Computed values

Formula; Space group; System; Functional; Remark; Result; lab value
Pb2SSe; R-3m; started as Cm; r2SCAN; -; "theoretical density 7.780 g/cm3; mean nearest-neighbour distance 3.020 Å; lattice constant a 4.297 Å; unit-cell parameter c 21.04 Å; minimum pair distance r_min around Pb sites 3.001 Å"; -
Ga2AlN3; P3m1; -; PET-OMat-S (machine-learned potential); -; cell volume per atom 11 A^3/atom; -
PdInSn; Amm2; -; PBE; -; average Fermi velocity 8.421 10⁵ m/s; -
CoNi2Al3; P4/mmm; -1% biaxial strain in the (001) plane; r2SCAN; -; net magnetic moment μ 0.1 Bohr magnetons per atom; -
Mn3Co3S8; R-3m; +1.2% biaxial strain in the (0001) plane; BLYP; -; "density of states within about 0.4 eV of the Fermi energy 0.614 states/eV per atom; spin polarisation near the Fermi level 16.77 %; maximum atom-resolved spin moment 2.840 μ_B"; -
BiSb3S6; R3m; -; PBE+D3(BJ); -; "theoretical density 5.298 g/cm3; mean nearest-neighbour distance 2.722 Å; lattice constant a 3.914 Å; unit-cell parameter c 54.33 Å; average distance from the S site to the atoms in its nearest-neighbour shell 2.789 Å"; -
RhCd2; P4/mmm; biaxially strained by +1.6% in the (001) plane, cell otherwise fixed; WC; without LO-TO splitting; highest-frequency Γ mode without LO–TO splitting 210 cm-1; -
S; P3_121; (11-20) biaxial strain, ε = +2.4%; HSE06@PBE; -; calculated smallest valence-to-conduction band gap at the same k-point 2.751 eV; -
HfCoNiSi2; I-4m2; -; r2SCAN; -; density of states within about 0.2 eV of the Fermi energy 0.716 states/eV per atom; -
K4CdAs2; R-3m; -; HSE06@PBE; -; calculated smallest valence-to-conduction band gap at the same k-point 1.336 eV; -
CaF2; P42/mnm; +3.6% biaxial strain in the (001) plane; LDA; without LO-TO splitting; highest-frequency Γ mode without LO–TO splitting 422 cm-1; unstrained CaF2 (fluorite, Fm-3m): highest zone-centre phonon 323 cm⁻¹ (single crystal, 300 K, Raman spectroscopy)
GaAl4P3As2; Imm2; +3% biaxial strain in the (001) plane, other dimensions held; PBE; -; conduction-band effective mass 0.39 mₑ; -
Fe2Co4CdSi; R-3m; lattice parameters set to Fe2Co4ZnSi values; PBE; doubtful; "density of states within about 0.2 eV of the Fermi energy 0.262 states/eV per atom; spin polarisation near the Fermi level 59.48 %"; -
Ag4AsF; R-3m; at 2.5 GPa; MACE-MPA-0 (machine-learned potential); -; cell volume per atom 17 A^3/atom; -
Sn2HfSiO8; Cmm2; lattice parameters set to Sn2GeSiO8 values; PBEsol; -; "mean nearest-neighbour distance 1.866 Å; average Hf-site bond length (6 nearest neighbors) 2.018 Å"; -
LiPt7; Fm-3m; -; GFN1-xTB (tight binding); -; bulk elastic modulus 177 GPa; -